Simulation summary

| Crystal | Symmetry | Case | Method | Remark | Result | measured |
|---|---|---|---|---|---|---|
| body-centered tetragonal Sn | #139 | -2.4% uniaxial strain along [100] | AM05 | doubtful | energy relative to the unstrained cell 1.666 meV/atom | - |
| Cd$_2$SSe | - | ultrathin sheet | GGA-PBEsol | - | mean distance to the nearest neighbour 2.671 Å; height between the outermost atoms 3.137 Å; lattice constant a 3.803 Å; mean distance from the Cd site to its first shell of neighbours 2.707 Å | - |
| monoclinic SnHfSiO$_6$ | #3 | +2% uniaxial strain along [010] | GGA-PBEsol | - | energy relative to the unstrained cell 0.986 meV/atom; uniaxial stress, positive in tension 0.810 GPa | - |
| cubic Cs$_4$NBr | #215 | - | PET-OMat-S (machine-learned potential) | - | energy of formation -0.22 eV/atom | - |
| SSe2TeZn4 | P3m1 | +2% biaxial strain parallel to (0001) | Stillinger-Weber (force field) | - | energy relative to the unstrained cell 10.14 meV/atom; mean in-plane stress, positive in tension 3.302 GPa | - |
| HfZrO4 | R-3m | - | GGA-PBEsol | - | volume 10.7 Å³/atom | - |
| trigonal Na$_2$PO$_8$Cl | #143 | +3% uniaxial strain along [0001] | MACE-MPA-0 (machine-learned potential) | - | volume 25.1 Å³/atom | - |
| tetragonal RuCoGaAl | #99 | - | MACE-MPA-0 (machine-learned potential) | - | volume 12.9 Å³/atom | - |
| lonsdaleite (C) | #194 | +0.8% biaxial strain in the (0001) plane | PBE0@PBE | - | calculated band gap 5.11 eV | C (diamond, Fd-3m): band gap = 5.47 eV (undoped) |
| trigonal CuI | #156 | -1% biaxial strain in the (0001) plane | PBE+D3 | - | hole mass (harmonic mean over directions) 0.683 m_e | unstrained CuI (γ, F-43m): hole mass = 1.4 m_e |
| cubic perovskite BaTiO$_3$ | - | - | PW91 | - | volume 13.0 Å³/atom | volume = 12.87 Å³/atom (diffraction) |
| orthorhombic SnSiO$_4$ | #69 | - | GGA-PBEsol | - | volume 23.0 Å³/atom | - |
| Na3Li2F5 | I4/mmm | - | PW91 | - | calculated band gap 6.62 eV | - |
| hexagonal Hf$_2$P | #189 | -3% biaxial strain in the (0001) plane | MACE-MPA-0 (machine-learned potential) | - | volume 17.3 Å³/atom | - |
| orthorhombic Li$_2$CdSiO$_4$ | #20 | +1.5% uniaxial strain along [001] | MACE-MPA-0 (machine-learned potential) | - | volume 12.3 Å³/atom | unstrained Li2CdSiO4 (Pnma): volume = 11.11 Å³/atom (diffraction) |
| rock-salt SrS | - | +3% uniaxial strain along [001] | WC | without LO-TO splitting | top optical phonon 200 cm-1 | unstrained SrS (Fm-3m): zone-centre TO phonon = 185 cm⁻¹ |
| 3C-SiC | - | +2% biaxial strain in the (111) plane | GFN1-xTB (tight binding) | - | volume 11.6 Å³/atom | unstrained SiC (F-43m): volume = 10.35 Å³/atom (diffraction) |
| B2 NiAl | #221 | - | GGA-PBEsol | - | elastic constant C44 127.7 GPa; Poisson's ratio (Hill average) 0.305; longitudinal speed of sound in a polycrystal 6.780 km/s; transverse speed of sound in a polycrystal 3.591 km/s; elastic Debye temperature 525.1 K | C44 = 116.8 GPa (single crystal), Poisson's ratio = 0.31 (CsCl type (B2)) |
| cubic AgI | #216 | started as zinc blende | HSE | - | calculated smallest direct gap 2.049 eV | band gap = 2.8 eV (zincblende) |
| SnSi2O6 | C2 | - | HSE06@PBE | - | calculated band gap 5.22 eV | - |
| orthorhombic Pd$_5$NiGe$_3$ | #38 | -2.4% biaxial strain in the (001) plane | r²SCAN | - | longest distance from Ni to its first shell of neighbours 2.395 Å; strain normal to the (001) plane 3.235 % | - |
| orthorhombic Cr$_2$RuB$_2$ | #63 | - | GGA-PBE | - | largest spin moment on one atom 0.810 μB | - |
| body-centered cubic V | - | - | LDA | - | volume 12.6 Å³/atom | volume = 13.83 Å³/atom (diffraction) |
| tetragonal Ba$_2$TaOsO$_6$ | #123 | - | optB88-vdW | - | energy of formation -2.80 eV/atom | - |